How well do first-principles methods describe YMgAg (P-62m)?

Volume. In the lab it is 23.37 Å³/atom (diffraction). Calculations give 23.74 Å³/atom with GGA-PBE, 22.61 Å³/atom with GGA-PBEsol, 23.47 Å³/atom with r²SCAN, 23.87 Å³/atom with MACE-MPA-0 (machine-learned potential), 23.7 Å³/atom with PET-OMat-S (machine-learned potential), 24.03 Å³/atom with BEEF-vdW and 23.25 Å³/atom with PET-MAD-S 1.6 (machine-learned potential).

Lattice constant c. Experiment gives 4.138 Å (diffraction). Calculations give 4.106 Å with r²SCAN.

Lattice constant a. Experiment gives 7.661 Å (diffraction). Calculations give 7.101 Å with r²SCAN.